Simulation summary

Crystal  Space group  Functional  Unit-cell parameter a [Å]  expt.
L12 Cu3Au  Pm-3m  BLYP  3.864  a = 3.745 Å
YbCd6  I23, #197  HSEsol  15.520  a = 15.638 Å (diffraction)